Calculated properties

GGA-PBEsol run on rhombohedral hafnium molybdenum carbide (Hf3MoC4) (R-3m) finished: V/N = 11.6 Å³ per atom
PET-OMAD-S (machine-learned potential) run on orthorhombic tantalum niobium nitride (TaNbN2) (Amm2), Amm2 site ordering, fraction of unlike pairs = 42% finished: V/N = 10.7 Å³ per atom
PBE+D3(BJ) run on Zn2PBr (R3m) finished: V/N = 23.3 Å³ per atom
GGA-PBE run on Ir3CdN (Pm-3m) finished: V/N = 14.2 Å³ per atom
SevenNet-l3i5 (machine-learned potential) run on tetragonal HfSiO4 (P-4m2) finished: V/N = 10.3 Å³ per atom; vs observed: HfSiO4 (I41/amd): volume 10.73 Å³/atom (diffraction)
PET-MAD-S 1.6 (machine-learned potential) run on tetragonal Ba2Zr6BCl17 (I4/m) finished: V/N = 26.1 Å³ per atom; vs observed: volume 25.01 Å³/atom (diffraction)
PET-OMat-S (machine-learned potential) run on monoclinic Os3NiSb3As5 (Pm) finished: V/N = 19.0 Å³ per atom
r²SCAN run on rocksalt YSe, +1.2% equibiaxial strain in (001) finished: V/N = 24.4 Å³ per atom; vs observed: unstrained YSe (Fm-3m): volume 23.19 Å³/atom (diffraction)